First-principles data

DFT (r2SCAN) predicts that K2AlGaS4 (C2) (keeping the Rb2AlGaS4 lattice) (remark: doubtful: this method may have relaxed the cell to another structure than the given one) has a hole mass (harmonic mean over directions) of 2.628 m_e.
WC predicts that LiCd2GaS4 (I-42m) has a hole mass (harmonic mean over directions) of 0.456 m_e.
DFT (LDA) predicts that MgCu2SiS4 (Pmn2_1) has a hole mass (harmonic mean over directions) of 0.843 m_e.
r2SCAN+D3(BJ) predicts that Sb2S2Se (R3m) has a hole mass (harmonic mean over directions) of 0.579 m_e, a shear modulus (Hill average) of 23.04 GPa, a Young's modulus (Hill average) of 57.30 GPa, an elastic constant C11 of 100.1 GPa and an elastic constant C12 of 29.28 GPa.
HSE12s gives LaHfBiO6 (P312) (remark: doubtful) a hole mass (harmonic mean over directions) of 1.929 m_e.
DFT (r2SCAN) predicts that Ag2Cr2SnS6 (C2/c) has a hole mass (harmonic mean over directions) of 1.464 m_e, a largest spin moment on one atom of 3.019 μB and an energy relative to the C2/m order with 67% unlike pairs of -1.313 meV/atom.
DFT (PBEsol) predicts that wurtzite AlN (P63mc) (+3.38% shear strain between [11-20] and [1-100]) has a hole mass (harmonic mean over directions) of 0.692 m_e, an energy relative to the unstrained cell of 4.479 meV/atom and a shear stress of 4.036 GPa.
vdW-DF-C09 predicts that WMoO6 (R3m) (-1.5% biaxial (0001) strain at constant perpendicular cell length) has a hole mass (harmonic mean over directions) of 1.567 m_e.
mTASK gives MgZn5S6 (C222) a hole mass (harmonic mean over directions) of 0.506 m_e and a median energy of the optical transitions of 8.562 eV.
DFT (PBEsol) predicts that Bi2O2Se (I4/mmm) has a hole mass (harmonic mean over directions) of 0.464 m_e. As measured, it has a hole mass of 0.3 m_e (single crystal, transverse, ARPES).
DFT (r2SCAN) gives K2CaSnSe4 (P2/m) (remark: doubtful: the gap is so narrow that the bands may be inverted) a hole mass (harmonic mean over directions) of 0.390 m_e.
DFT (PBEsol) gives MgZnZr2P4O16 (C2/m) (remark: doubtful) a hole mass (harmonic mean over directions) of 3.505 m_e.
optB88-vdW gives C3H5AuClN (P2_1/m) a hole mass (harmonic mean over directions) of 3.977 m_e.
DFT (r2SCAN) gives Pb3S2Te (P6_3mc) a hole mass (harmonic mean over directions) of 0.480 m_e.
HSE06+D3 predicts that C4H10N4O2 (P-1) (at 4 GPa) (remark: doubtful) has a hole mass (harmonic mean over directions) of 5.944 m_e.
HLE16 gives HgB2C8N8 (P-3m1) (at 0.5 GPa) (remark: doubtful) a hole mass (harmonic mean over directions) of 3.696 m_e.
DFT (r2SCAN) predicts that MgHgZn2TeSe3 (Cm) ((001) plane strained biaxially by -3%) has a hole mass (harmonic mean over directions) of 0.277 m_e, an energy relative to the unstrained cell of 9.234 meV/atom and a mean in-plane stress, positive in tension of -1.878 GPa.
DFT (PBEsol) predicts that Ba4PbO5 (I4) (keeping the Sr4PbO5 lattice) (remark: doubtful) has a hole mass (harmonic mean over directions) of 0.956 m_e.
DFT (r2SCAN) predicts that SrSn4Se4S (Immm) (remark: doubtful: the gap is so narrow that the bands may be inverted) has a hole mass (harmonic mean over directions) of 0.088 m_e.
DFT (PBEsol) predicts that Ag4SiGeS6 (P1) (uniaxial strain ∥ [100]: +1%) has a hole mass (harmonic mean over directions) of 0.436 m_e, an energy relative to the unstrained cell of 0.321 meV/atom and a uniaxial stress, positive in tension of 0.531 GPa.
r2SCAN+D3(BJ) predicts that GeH3Cl (Cmc2_1) (keeping the SiH3Cl lattice) (remark: doubtful) has a hole mass (harmonic mean over directions) of 1.416 m_e.
DFT (PBEsol) gives SnPb2TeO4Br2 (Amm2) ((100) plane strained biaxially by -2.4%) a hole mass (harmonic mean over directions) of 0.851 m_e, an energy relative to the unstrained cell of 7.701 meV/atom and a mean in-plane stress, positive in tension of -2.778 GPa.
r2SCAN+D3(BJ) predicts that C7H5As (Pc) (remark: doubtful) has a hole mass (harmonic mean over directions) of 1.701 m_e.
DFT (r2SCAN) gives SrTa2P2O11 (Cm) (remark: doubtful) a hole mass (harmonic mean over directions) of 1.742 m_e.